DFT results

Pb3CdSe2Te2 (space group R3m, #160); GW (G0W0@r2SCAN); calculated smallest valence-to-conduction band gap at the same k-point 1.063 eV
trigonal Se, [1-100] axis strained by +1.5%, remaining dimensions unchanged; HSE06+D3; calculated smallest valence-to-conduction band gap at the same k-point 2.447 eV; vs observed: unstrained Se (P3221): smallest direct gap = 1.95 eV (at an unstated temperature)
MgSiAs2 (space group Pna21, #33); DD-r2SCANH; calculated smallest valence-to-conduction band gap at the same k-point 2.562 eV; vs observed: MgSiAs2 (I-42d): optical gap = 1.83 eV (at an unstated temperature)
CsK3Cl4 (space group Cmmm), +1.5% biaxial strain in the (010) plane; HSE06; calculated smallest valence-to-conduction band gap at the same k-point 6.121 eV; E(ε) − E(0) 1.778 meV/atom; average in-plane stress (tensile positive) 0.519 GPa
Ba2MgS2Br2 (space group I4/mmm, #139), -1% (100) biaxial strain; HSE06; calculated smallest valence-to-conduction band gap at the same k-point 3.795 eV
ordered Mg0.25Cd0.75Se0.75Te0.25 (space group P3m1, #156), same cell size and shape as MgZn3Se3Te; v2-sregTM; calculated smallest valence-to-conduction band gap at the same k-point 0.823 eV
Be3Cd3S5Se (space group P3m1, #156); r2SCAN; calculated smallest valence-to-conduction band gap at the same k-point 1.809 eV
ordered CuGaS0.5Te1.5 (space group C2, #5); N12; calculated smallest valence-to-conduction band gap at the same k-point 0.616 eV
BeZn3Te4 (space group P-4m2), +2.4% biaxial strain in the (100) plane, other dimensions held; OFR2; calculated smallest valence-to-conduction band gap at the same k-point 1.628 eV
ordered Ga0.5Al0.5N (space group P-4m2, #115), (001) plane strained biaxially by +1.6%, remaining dimensions unchanged; r2SCANh; calculated smallest valence-to-conduction band gap at the same k-point 3.752 eV
Li2HgSnTe4 (space group I-42m); vdW-DF-cx; calculated smallest valence-to-conduction band gap at the same k-point 0.499 eV
GaPO4 (space group I-4, #82); r2SCAN; calculated smallest valence-to-conduction band gap at the same k-point 5.839 eV; vs observed: GaPO4 (P3121): band gap = 7.1 eV
SrPdPt2O6 (space group Cmmm, #65), +4.5% (100) biaxial strain; HSE06 (remark: doubtful); calculated smallest valence-to-conduction band gap at the same k-point 1.245 eV
geikielite (MgTiO3) (space group R-3, #148), +1% (11-20) biaxial strain; HISS; calculated smallest valence-to-conduction band gap at the same k-point 6.068 eV; vs observed: unstrained MgTiO3 (geikielite, R-3): band gap = 3.7 eV
SnGe (space group F-43m), +1.5% biaxial strain in the (001) plane; HSE06 (remark: doubtful); calculated smallest valence-to-conduction band gap at the same k-point 0.203 eV
ordered In0.8Al0.2P (space group I-4m2, #119); PBEsol; calculated smallest valence-to-conduction band gap at the same k-point 0.960 eV; vs observed: In0.8Al0.2P (P63mc): band gap = 1.8 eV (nanostructure, 300 K, broad cathodoluminescence peak assigned to the shell)